DFT results

CoNiSn$_{4}$ (space group P4/mmm) | MACE-MPA-0 (machine-learned potential) | bulk modulus K: 80 GPa
CoFe (space group Imma) | RPBE (remark: doubtful: it includes the strain energy of another functional's geometry) | ΔH$_{f}$: 0.11 eV per atom
ordered Mo$_{0.5}$W$_{0.5}$S$_{0.5}$Se$_{1.5}$ (space group P3m1) | PBE+D3(BJ) | ΔH$_{f}$: -0.72 eV per atom
Rh$_{2}$Au$_{2}$CSe (space group P4mm) | rev-vdW-DF2 | V/N: 16.6 Å^3/atom
lead zirconate (space group P4mm) | MACE-MPA-0 (machine-learned potential) | ΔE relative to Pm$\bar{3}$m: -43.80 meV per atom
BaSrTi2O6 (space group Cm), +3% biaxial strain in the (001) plane, other dimensions held | GGA-PBE | CBM effective mass: 1.28 m_e
GaAl2Sb3 (space group P3m1), at 3 GPa | PET-OMat-S (machine-learned potential) (remark: without LO-TO splitting) | maximum zone-center phonon frequency (no LO-TO splitting): 336 cm-1
zinc oxide (space group P4/mmm), under biaxial strain of -3% in the (001) plane, other dimensions fixed | LDA+U | strain energy: 52.79 meV per atom | average in-plane normal stress (+ tensile, − compressive): -21.34 GPa
GeSi3C3Sn (space group Pmm2), -3% uniaxial strain along [100] | GGA-PBE | distance from Si to its farthest first-shell neighbor: 1.927 Å | ⟨ε$_{⊥}$⟩: 0.784 %
LiCaSb (space group P4/nmm) | WC | elastic Debye temperature θ$_{D}$: 311.1 K
cubic double perovskite Cs$_{2}$AgInI$_{6}$ | r²SCAN | V/N: 42.2 Å^3/atom
B1 yttrium monoselenide, biaxially strained by -3% in the (001) plane | GGA-PBEsol | V/N: 21.7 Å^3/atom [measured: unstrained YSe (Fm-3m): volume 23.19 Å³/atom (diffraction)]
TiSi (space group Cmmm) | GGA-PBEsol | V/N: 14.1 Å^3/atom
WZrS$_{4}$ (space group P$\bar{6}$m2), biaxially strained by +3% in the (0001) plane | GFN1-xTB (tight binding) (remark: doubtful: it relaxed to a cell whose proportions differ from the given one's by over 8%) | calculated electronic band gap: 0.00 eV
LiScZr$_{2}$O$_{6}$ (space group C2/m) | MACE-MPA-0 (machine-learned potential) (remark: without LO-TO splitting) | maximum zone-center phonon frequency (no LO-TO splitting): 734 cm-1
ordered In$_{0.5}$Al$_{0.5}$Sb (space group P3m1), ε = +1.5% along [11$\bar{2}$0], all other strain components zero | r²SCAN (remark: without LO-TO splitting) | maximum zone-center phonon frequency (no LO-TO splitting): 306 cm-1
Li$_{6}$PtPb$_{2}$ (space group P$\bar{6}$2m) | GGA-PBEsol | mass density: 6.686 g/cm3 | mean nearest-neighbor separation: 2.704 Å | unit-cell parameter a: 7.751 Å | lattice constant c: 3.108 Å | average nearest-neighbor distance at the 11-coordinate Pt site: 2.724 Å
tantalum pentoxide (space group Cmmm) | GGA-PBE | V/N: 14.1 Å^3/atom [measured: Ta2O5 (Pmmm): volume 12.73 Å³/atom (diffraction)]
mitrofanovite Pt$_{3}$Te$_{4}$, biaxially strained by +3% in the (0001) plane | PBE+D3(BJ) | calculated electronic band gap: 0.00 eV [measured: unstrained Pt3Te4 (trigonal layered mitrofanovite, R-3m): band gap 0 eV (metallic, no gap)]
Y2OSeTe (space group R3m) | PBE+D3(BJ) | m$_{h}$* (harmonic average over directions): 0.294 m_e
BaSnZr2O6 (space group Cmcm) | r²SCAN | V/N: 14.8 Å^3/atom
Na$_{3}$Ba$_{3}$BiP$_{2}$ (space group P$\bar{6}$) | GGA-PBEsol | unit-cell parameter a: 8.119 Å | lattice constant c: 4.774 Å | mass density: 4.581 g/cm3 | mean nearest-neighbor separation: 3.156 Å | minimum distance from P to its nearest neighbors: 3.061 Å | distance from P to its farthest first-shell neighbor: 3.349 Å
Ge4S3Se (space group R-3m) | GGA-PBEsol | V/N: 19.6 Å^3/atom
ordered SrHf$_{0.5}$Ti$_{0.5}$O$_{3}$ (space group P4/mmm) | GGA-PBE | ΔH$_{f}$: -3.28 eV per atom